DFT results

Compound & Space group & System & Theory & Mean atomic volume [Å3/atom] & lab value \\
\hline
Zr2HfBa3As6 & No. 12 & - & HISS & 27 & - \\
Sn2NiAgCu & No. 156 & - & MACE-MPA-0 (machine-learned potential) & 18 & - \\
NbAs & I41md & -2.25% uniaxial strain along [110] & rVV10 & 18 & unstrained NbAs (I41md): volume 17.39 Å³/atom (diffraction) \\
TiTa2Sr3O9 & No. 164 & uniaxial [11-20] strain of -1.6% & PBEsol+D3(BJ)-ATM & 12 & - \\
Sc4Fe & I4/m & +1.5% uniaxial strain along [001] & PBEsol & 20 & - \\
Al5FeTi4 & No. 123 & - & PBEsol & 15 & - \\
IrCo2 & No. 140 & - & PBEsol & 13 & - \\
SnHf3 & No. 194 & - & r2SCAN & 21 & - \\